With GW (G0W0@HSE06), we obtain for wolframite-type ScTaO4 [P2/c] a calculated VBM–CBM gap of 6.48 eV.

Calculations on monoclinic MoTlOCl₄ [C2] (+1% uniaxial deformation along [001]) with DFT (r2SCAN) yield a calculated VBM–CBM gap of 0.69 eV.

With B3PW91, we obtain for tetragonal LiSr₂CuO₄ [P4/mmm] (constrained to the LiSr₂AgO₄ lattice) a calculated VBM–CBM gap of 1.98 eV.

With DFT (r2SCAN), we obtain for monoclinic ZnHgAs₂P₂ [C2] (C2 ordering, 83% unlike pairs) (remark: doubtful: the gap is so narrow that the bands may be crossed or inverted) a calculated VBM–CBM gap of 0.12 eV.

Calculations on BaAu3Cu2 [P6/mmm] with hybrid DFT (HSE06) yield a calculated VBM–CBM gap of 0.00 eV.

With r²SCAN50, we obtain for tetragonal ordered Mg₀.₅Hg₀.₅Se [P-4m2] a calculated VBM–CBM gap of 3.69 eV.

Calculations on monoclinic La₂Sc₃GaN₆ [Pm] with hybrid DFT (HSE06) yield a calculated VBM–CBM gap of 1.10 eV.

With hybrid DFT (HSE06), we obtain for orthorhombic Co₆Fe₃Al₂In [Immm] (-2.25% uniaxial deformation along [100]) a calculated VBM–CBM gap of 0.00 eV.

Calculations on trigonal HfVBr₆ [P-31m] (collinear up-up-down state) with r²SCANh yield a calculated VBM–CBM gap of 2.16 eV.

Calculations on trigonal LaScAg₂Cd₂As₄ [P3m1] with hybrid DFT (HSE06) yield a calculated VBM–CBM gap of 0.99 eV.

With HSE06@PBE, we obtain for LiIO3 [P63] (-1% uniaxial strain along [0001]) a calculated VBM–CBM gap of 4.64 eV. Experiment gives unstrained LiIO3 (P63) a band gap of 4.37 eV (298 K).

Calculations on tetragonal CuBeSe₂ [I-42d] (under uniaxial strain of +1% in the [110] direction, other dimensions fixed) with WC yield a calculated VBM–CBM gap of 0.00 eV.

With evGW@r²SCAN, we obtain for orthorhombic Li₈SnPbO₈ [Amm2] a calculated VBM–CBM gap of 4.87 eV.

With hybrid DFT (HSE06), we obtain for orthorhombic BiNiO₃ [Imma] a calculated VBM–CBM gap of 0.00 eV. Measurements on BiNiO3 (triclinic distorted perovskite, P-1) find a band gap of 1.1 eV (powder, soft X-ray emission and absorption).

Calculations on SnBiS [C2/m] with TM yield a calculated VBM–CBM gap of 0.00 eV.

With PBEsol+DMFT, we obtain for cubic Rh₂AuGe [Fm-3m] a calculated VBM–CBM gap of 0.00 eV.